First-principles data

[DFT-PBEsol] Pd3Se [Cmcm]: magnetization M = 0.00 μB per atom
[DFT-r2SCAN] Ni8GaAl [R-3m]: atomic volume = 10.9 A^3/atom
[r2SCAN+rVV10] HgTe7 [P3121]: formation enthalpy = -0.03 eV/atom
[r2SCAN+rVV10] NH4Cd2ClF4 [Pnma]: atomic volume = 11.3 A^3/atom
[DFT-r2SCAN] ZnBeTe2 [R3m]: high-frequency dielectric constant ε∞ (r2SCAN) = 7.33
[r2SCAN+U] Mo3(P2O7)2 [P-1]: shear modulus = 39 GPa, modulus of elasticity in tension = 103 GPa
[DFT-r2SCAN] La4Sn2NF [Pmn21], (120) surface (remark: on (120), N next to La, H to N): dissociative chemisorption energy of NH3 with fragments on neighbouring sites at the r²SCAN level = -1.10 eV
[HSE06+D3] PbO [P4/ncc]: atomic volume = 21.6 A^3/atom; vs experiment: PbO (P4/nmm): volume 19.64 Å³/atom (2 K, diffraction)